Computed values

r2SCAN predicts that tetragonal SrAgIn2Ge in I4mm, no. 107 has a computed band gap of 0.00 eV.
PBEsol gives RuNi2Cu in P-6m2 (-2.25% uniaxial strain along [1-100]) a computed band gap of 0.00 eV.
r2SCAN+D4 gives orthorhombic Ag3PS4 in Pmn2_1, no. 31 ((100) biaxial strain, ε = -0.5%) a computed band gap of 1.65 eV. When unstrained Ag3PS4 (Pmn21) is measured, the band gap is 2.43 eV (powder, diffuse reflectance).
PBEsol predicts that Ti5Zn in P4/mmm has a computed band gap of 0.00 eV.
PBEsol predicts that LiNbO3-type MgTiO3 in R3c, no. 161 (+2% biaxial strain in (10-10), no Poisson relaxation) has a computed band gap of 3.43 eV. In the lab, unstrained MgTiO3 (R-3) shows a band gap of 3.7 eV (298 K).
PBEsol gives Cs6Au2I3Br in C2 a computed band gap of 3.27 eV.
HSE06 gives hcp Cd in P6_3/mmc, no. 194 (-2.25% strain along the [11-20] axis, no transverse cell relaxation) a computed band gap of 0.00 eV. As measured, unstrained Cd (P63/mmc) has a band gap of 0 eV (a metal, no gap).
r2SCAN+D3(BJ)-ATM gives Sc2In2Al3N7 in R3m a computed band gap of 1.31 eV.
evGW0@r2SCAN gives KLiCdSe2 in I-4m2 a computed band gap of 2.86 eV.
LDA+SOC predicts that trigonal Lu2HfN3 in P-3m1, no. 164 (lattice fixed to that of Y2HfN3) has a computed band gap of 0.00 eV.
HSE06 gives orthorhombic Mg2Cu2AsP in Imma, no. 74 a computed band gap of 0.38 eV.
HSE06 predicts that AlP in P42/mnm (-3% uniaxial strain along [001]) has a computed band gap of 2.47 eV. As measured, unstrained AlP (F-43m) has a band gap of 2.45 eV (300 K, indirect).
HSE06 predicts that tetragonal PbCd3S4 in I-42m, no. 121 has a computed band gap of 2.30 eV.
PBEsol+DMFT gives Cu2FeGeSe4 in I-42m a computed band gap of 0.00 eV.
HSE06+D3(BJ) predicts that monoclinic AgSe2O5 in C2/c, no. 15 has a computed band gap of 0.00 eV.
PBEsol predicts that triclinic Zn2SnSiAs3P in P1, no. 1 has a computed band gap of 0.75 eV.